{"compound": "TaW2", "space_group": "Fmmm", "method": "PBEsol", "average volume per atom [Å³ per atom]": 16.2}
{"compound": "Cd3F2Br4", "space_group": "I4/mmm", "method": "PBE", "average volume per atom [Å³ per atom]": 31.6}
{"compound": "RuFe(110) surface", "space_group": "Pm-3m", "system": "8.4 Å thin film", "method": "PBE", "vacuum work function [eV]": 4.81}
{"compound": "Ti2TaNbAl12", "space_group": "Pmmm", "method": "r2SCAN+rVV10", "average DOS within approximately ±0.4 eV of the Fermi level [states/eV per atom]": 0.289}
{"compound": "cubic GaP(110) surface", "system": "11.6 Å thin film", "expt.": "bulk GaP (cubic, F-43m): band gap 2.26 eV (300 K)", "method": "HSE06@PBE", "theoretical band-gap energy [eV]": 1.75}
{"compound": "rock-salt HfC", "space_group": "Fm-3m", "system": "neutral Hf self-interstitial (Hf_i), 32-atom supercell", "method": "r²SCAN", "maximum atomic displacement in the host lattice [angstrom]": 0.457}
{"compound": "BaCa(110) surface", "space_group": "Pm-3m", "system": "16.4 Å thin film", "method": "WC", "vacuum work function [eV]": 1.10}
{"compound": "Fe", "space_group": "Fm-3m", "method": "PBEsol", "remark": "doubtful", "average DOS within approximately ±0.2 eV of the Fermi level [states/eV per atom]": 1.627, "⟨v_F⟩ [10⁵ m/s]": 3.761}
{"compound": "rock-salt TiN", "space_group": "Fm-3m", "method": "WC", "average DOS within approximately ±0.4 eV of the Fermi level [states/eV per atom]": 0.394}
{"compound": "YTaO4", "space_group": "P21", "method": "r2SCAN+D3(BJ)-ATM", "reciprocal of the direction-averaged inverse hole effective mass [m_e]": 1.855, "frequency of the highest optical mode at Γ in the computed cell [1/cm]": 799.4}
{"compound": "TiBiFe2O6", "space_group": "R3", "method": "WC", "remark": "not the ground state", "average volume per atom [Å³ per atom]": 11.6}
{"compound": "GaS", "space_group": "R-3m", "system": "two-dimensional structure, 3-layer slab", "expt.": "GaS (3-layer polytype, R-3m): band gap 2.55 eV (film, room-temperature photoluminescence)", "method": "PBE+D3", "theoretical direct gap E_g,dir [eV]": 1.784}